Calculated properties

compound	space group	system	theory	remark	result	expt.
Th7Rh3	P63mc	-	vdW-DF-cx	-	net magnetic moment μ 0.00 μB per atom	-
RbSn2Br5	I4/mcm	-	DFT (PBEsol)	-	a 8.224 angstrom; unit-cell edge length c 14.824 angstrom	a = 8.433, c = 14.735 Å (tetragonal, (NH4)Pb2Br5 type, 295 K, neutron powder diffraction)
KBaB5O9	P21/c	-	r2SCAN+D4	-	formation enthalpy -2.75 eV per atom	-
tetragonal scheelite BiVO4	I41/a	-	HSEsol	-	high-frequency relative permittivity 6.02	-
RbOs2O6 β-pyrochlore	-	-	r2SCAN, corrected for spin-orbit coupling	-	formation enthalpy -1.35 eV per atom	-
euclase (BeAlSiO4(OH))	-	-	r2SCAN0	-	static dielectric constant κ 6.3	static permittivity = 6.64 (a mean over directions, by parallel-plate capacitance, on a single crystal)
kotoite (Mg3(BO3)2)	-	-	r2SCAN0	-	a 4.472 angstrom; length of lattice vector b 5.355 angstrom; unit-cell edge length c 8.361 angstrom	a = 4.497, b = 5.398, c = 8.416 Å (diffraction, on the paper's own axes)
Tm2ZnS4	Pnma	-	LAK	-	formation enthalpy -2.00 eV per atom	-
1T-TiSe2	P-3m1	-	PBE+D3	-	formation enthalpy -1.12 eV per atom	-
B27 TiSi	-	-	DFT (r2SCAN)	-	average volume per atom 14.8 Å3/atom	-
rock-salt BaTe	Fm-3m	at the r2SCAN+rVV10 geometry	G0W0@r2SCAN	-	theoretical smallest direct gap 3.43 eV	-
wurtzite ZnO	P63mc	-	B3LYP	without LO-TO splitting	highest Γ-point phonon frequency 538 cm^-1	highest zone-centre phonon = 551.7 cm⁻¹ (single crystal, 10 K, inelastic neutron scattering)
CoPt3	Pm-3m	-	DFT (PBEsol)	-	spin contribution to the Co magnetic moment 1.92 μ_B; spin contribution to the Pt magnetic moment 0.31 μ_B	ordered moment = 1.64 μB (Cu3Au type, for Co, atomically ordered), ordered moment = 0.26 μB (for Pt, polarized neutron diffraction)
scheelite-type BaWO4	-	-	HSE06+D3	-	effective isotropic shear modulus μ 27.9 GPa; orientation-averaged Young's modulus 73.3 GPa; Poisson's ratio (polycrystalline average) 0.313; elastic stiffness constant C11 104 GPa; elastic stiffness constant C12 60.1 GPa; elastic stiffness constant C13 44.9 GPa	-
cubic GeTe	-	-	DFT (PBE)	-	a 6.014 angstrom	a = 6.012 Å (diffraction)
Cu2CoSnS4	I-42m	-	PBE+D3	D3 may have made this false	formation enthalpy -0.33 eV per atom	-
Fe2P-type Pd2Ge	-	-	hybrid DFT (HSE06)	-	formation enthalpy -0.68 eV per atom	-
LuFe2O4	R-3m	-	DFT (LDA)	-	a 3.346 angstrom; unit-cell edge length c 24.491 angstrom	a = 3.441, c = 25.28 Å (diffraction)
LiCa3OsO6	R-3c	-	PBE+D3	in its own antiferromagnetic order	net magnetic moment μ 0.00 μB per atom	-
t-ZrO2	-	-	r2SCAN+rVV10	-	a 3.594 angstrom; unit-cell edge length c 5.202 angstrom	a = 3.592, c = 5.179 Å (diffraction)
CuF	F-43m	-	r2SCAN+rVV10	-	formation enthalpy -0.92 eV per atom	-
CsCl-type LuPd	-	-	DFT (PBEsol)	-	a 3.394 angstrom	a = 3.422 Å (diffraction)
Nd3Ga3Ge2O10S3	P-62c	-	rev-vdW-DF2	-	average volume per atom 15.4 Å3/atom	-
RbClO3	R3m	-	r2SCAN+rVV10	-	highest phonon frequency as q → 0 including the nonanalytic term 1021 cm^-1	-